Calculated properties

Al$_2$B$_2$CrNb$_3$ [P3m1, #156]
functional: HISS
volume: 14.0 Å³/atom

Cd$_5$Mg$_2$Te$_7$ [R3m, #160], uniaxial strain ε = -2.4% along [0001]
functional: DFT (PBEsol)
volume: 33.7 Å³/atom

N$_3$OTaY$_2$ [Immm, #71], at 15 GPa
functional: vdW-DF3-opt1
volume: 12.6 Å³/atom

Nb$_2$Ru$_3$ [I4/mmm, #139]
functional: DFT (r2SCAN)
volume: 15.7 Å³/atom

CuFO$_2$ [C222$_1$, #20]
functional: rev-vdW-DF2
volume: 10.7 Å³/atom

La2Pt3In3 [Amm2]
functional: DFT (r2SCAN)
volume: 23.4 Å³/atom

GaInO3 [P2/m]
functional: DFT (r2SCAN)
volume: 16.8 Å³/atom
lab value: GaInO3 (P63/mmc): volume = 11.42 Å³/atom (diffraction)

Cl$_4$GeRb$_2$ [C2/m, #12]
functional: hybrid DFT (HSE06)
volume: 30.4 Å³/atom

In2Ga2ZnCuO8 [Pm], -1% uniaxial strain along [010]
functional: DFT (r2SCAN)
volume: 11.6 Å³/atom

P$_3$Rh$_4$Sr [P4/mmm, #123]
functional: DFT (r2SCAN)
volume: 16.7 Å³/atom

LaTaN2O [Fmmm], -1.5% biaxial strain in the (001) plane
functional: hybrid DFT (HSE06)
volume: 12.7 Å³/atom

A15 AuV$_3$, +0.75% (111) biaxial strain
functional: DFT (PBEsol)
volume: 14.0 Å³/atom
lab value: unstrained AuV3 (Pm-3m): volume = 15.57 Å³/atom (diffraction)